Simulation summary

The point defect P_O (site 4 of 11) in Ca5Ge3O11 (space group P-1) (1 in 22) was studied in HSE06 hybrid DFT, where its calculated widest gap near the Fermi level equals 1.994 eV, its calculated gap between filled and empty levels equals 1.843 eV, its net spin moment of the cell equals 1 μB and its largest spin moment on one atom equals 0.415 μB.
Within r2SCAN meta-GGA, the point defect Ta_Ge in lithium niobate-type zinc metagermanate (1 in 8) is found to have a calculated widest gap near the Fermi level of 2.441 eV and a calculated gap between filled and empty levels of 0.000 eV.
Co substituting for Ag in AgNCO (space group R-3) (8.33% Co) was studied in DD-RSH-CAM, where its calculated widest gap near the Fermi level equals 3.462 eV, its calculated gap between filled and empty levels equals 3.462 eV, its net spin moment of the cell equals 2 μB and its largest spin moment on one atom equals 2.247 μB.
Within HSE06 hybrid DFT, tetragonal SrTiO3 (space group I4/mcm) is found to have a calculated widest gap near the Fermi level of 3.349 eV and a calculated gap between filled and empty levels of 3.349 eV. As measured, it has a band gap of 3.26 eV (perovskite, single crystal, 3 K, optical absorption).
Within HSE06 hybrid DFT, the point defect S_O (4-fold site) in Mg2BiPO6 (space group Cmcm) (1 in 24) is found to have a calculated widest gap near the Fermi level of 4.196 eV and a calculated gap between filled and empty levels of 4.196 eV.
The neutral point defect Cu_i in LaCrF6 (space group Fm-3m) (32-atom cell) was studied in HSE06 hybrid DFT (remark: doubtful: two programs disagree under PBEsol), where its calculated widest gap near the Fermi level equals 1.908 eV, its calculated gap between filled and empty levels equals 1.622 eV and its net spin moment of the cell equals 13 μB.
MgZn7S4Se4 (space group P1) was studied in HSE06 hybrid DFT, where its calculated widest gap near the Fermi level equals 2.832 eV and its calculated gap between filled and empty levels equals 2.832 eV.
The neutral point defect V_S (site 1 of 8) in ordered Hg0.125Zn0.875S (space group Cm) (32-atom cell) was studied in DFT (PBEsol), where its calculated widest gap near the Fermi level equals 1.375 eV and its calculated gap between filled and empty levels equals 1.375 eV.
The point defect Ag_Pb in Cs2PbTe2 (space group C2/c) (1 in 6) was studied in HSE06 hybrid DFT, where its calculated widest gap near the Fermi level equals 1.918 eV, its net spin moment of the cell equals 1 μB and its largest spin moment on one atom equals 0.087 μB.
O substituting for Se in chalcopyrite CuGaSe2 (space group I-42d) (1 in 20) was studied in HSE06 hybrid DFT, where its calculated widest gap near the Fermi level equals 1.333 eV and its calculated gap between filled and empty levels equals 1.333 eV. Experiment gives undoped CuGaSe2 (I-42d) a band gap of 1.68 eV (bulk).
NaCrSi2O6 (space group C2/c) was studied in DD-r2SCANH, where its calculated widest gap near the Fermi level equals 6.726 eV, its calculated gap between filled and empty levels equals 6.726 eV and its largest spin moment on one atom equals 2.607 μB. In experiments on NaCrSi2O6 (C2/c), the ordered moment is 2.3 μB (for Cr).
The point defect Au_In in corundum-type indium oxide (1 in 12) was studied in TASK, where its calculated widest gap near the Fermi level equals 0.972 eV and its calculated gap between filled and empty levels equals 0.972 eV. Measurements on undoped In2O3 (corundum (α), R-3c) find an optical gap of 3.7 eV.
Within r2SCAN meta-GGA, the point defect Zn_Ta in B-tantalum pentoxide (1 in 12) is found to have a calculated widest gap near the Fermi level of 2.387 eV and a calculated gap between filled and empty levels of 0.000 eV. Experimentally, undoped Ta2O5 (phase not stated) has a band gap of 4.2 eV (300 K).
Within LDA+U, O1-NiO2 (space group P-3m1) is found to have a calculated widest gap near the Fermi level of 1.295 eV and a calculated gap between filled and empty levels of 1.295 eV.
Cd4Sn5GeO16 (space group P-1) was studied in GW (G₀W₀@r2SCAN), where its calculated widest gap near the Fermi level equals 2.497 eV and its calculated gap between filled and empty levels equals 2.497 eV.
rutile SnO2 (space group P42/mnm) was studied in DD-r2SCANH, where its calculated widest gap near the Fermi level equals 3.982 eV and its calculated gap between filled and empty levels equals 3.982 eV. Experiment gives it a band gap of 3.5 eV (n-type electrode).
Within r2SCAN+D3(BJ), the point defect W_Ti in Ruddlesden-Popper strontium orthotitanate (space group I4/mmm) (1 in 9) is found to have a calculated widest gap near the Fermi level of 2.445 eV and a calculated gap between filled and empty levels of 0.119 eV. Experiment gives undoped Sr2TiO4 (I4/mmm) a band gap of 3.52 eV (powder, 295 K, diffuse reflectance).
Within rVV10, the point defect S_Br in YHBrI (space group P6_3mc) (1 in 8) is found to have a calculated widest gap near the Fermi level of 2.870 eV and a calculated gap between filled and empty levels of 0.000 eV.
Within GW (G₀W₀@r2SCAN), K2CaCdSb2 (space group P-4m2) is found to have a calculated widest gap near the Fermi level of 1.230 eV and a calculated gap between filled and empty levels of 1.230 eV.
The point defect Pb_Sn in a sheet of ZrTi2Sn2Se10 (1 in 6) was studied in HSE06 hybrid DFT, where its calculated widest gap near the Fermi level equals 0.714 eV and its calculated gap between filled and empty levels equals 0.714 eV.
Within HSE06 hybrid DFT, the point defect Bi_Ge (site 3 of 3) in ordered Sn0.4Ge0.6Te (space group R3m) (8.33% Bi) is found to have a calculated widest gap near the Fermi level of 0.518 eV and a calculated gap between filled and empty levels of 0.000 eV.
The point defect Cu_Sn in SnGe5SeTe5 (space group P1) (1 in 4) was studied in optB88-vdW, where its calculated widest gap near the Fermi level equals 0.484 eV and its calculated gap between filled and empty levels equals 0.000 eV.
Within HSE06 hybrid DFT, the point defect S_O (4-fold site) in orthorhombic lanthanum scandate (1 in 24) is found to have a calculated widest gap near the Fermi level of 5.333 eV and a calculated gap between filled and empty levels of 5.333 eV. Measurements on undoped LaScO3 (Pnma) find a band gap of 6.0 eV (onset of optical conductivity).
Within B3PW91, the point defect Se_S (site 1 of 3) in BaSbGaS4 (space group P2_1/m) (1 in 16) is found to have a calculated widest gap near the Fermi level of 3.189 eV and a calculated gap between filled and empty levels of 3.189 eV.
The point defect Ge_Ga (next to 2 As and 2 P) in InGa3PAs3 (space group Amm2) (1 in 12) was studied in HSE06 hybrid DFT, where its calculated widest gap near the Fermi level equals 0.328 eV and its calculated gap between filled and empty levels equals 0.000 eV.
Cr substituting for Zn in stannite Cu2ZnGeS4 (space group I-42m) (1 in 5) was studied in DD-r2SCANH, where its calculated widest gap near the Fermi level equals 1.360 eV, its calculated gap between filled and empty levels equals 1.360 eV, its net spin moment of the cell equals 4 μB and its largest spin moment on one atom equals 3.493 μB. In the lab, undoped Cu2ZnGeS4 (stannite, I-42m) shows a band gap of 2.25 eV (300 K, direct).
Within HSE06+D3(BJ), the neutral point defect Ga_In (next to 1 Ga and 3 Se) in InGa2AlSe4 (space group P3m1) (48-atom cell) is found to have a calculated widest gap near the Fermi level of 1.528 eV and a calculated gap between filled and empty levels of 1.528 eV.
Within HSE12, a neutral Te interstitial in KInTe2 (space group I4/mcm) (32-atom cell) is found to have a calculated widest gap near the Fermi level of 1.993 eV and a calculated gap between filled and empty levels of 1.993 eV.
The point defect Br_Te (site 3 of 4) in Mg3Zn5Se4Te4 (space group Pm) (1 in 8) was studied in r2SCAN meta-GGA, where its calculated widest gap near the Fermi level equals 1.580 eV and its calculated gap between filled and empty levels equals 0.000 eV.
thortveitite (Sc2Si2O7) (space group C2/m) was studied in DD-PBE0, where its calculated widest gap near the Fermi level equals 7.725 eV and its calculated gap between filled and empty levels equals 7.725 eV.
The neutral point defect V_F (5-fold site) in Rb2CuF5 (space group P4/mmm) (32-atom cell) was studied in HSE06 hybrid DFT (remark: doubtful), where its calculated widest gap near the Fermi level equals 2.022 eV.
Within HSE06 hybrid DFT, the neutral point defect V_Mg (site 3 of 3) in SrMg3SnN4 (space group Cm) (27-atom cell) (remark: doubtful) is found to have a calculated widest gap near the Fermi level of 0.510 eV.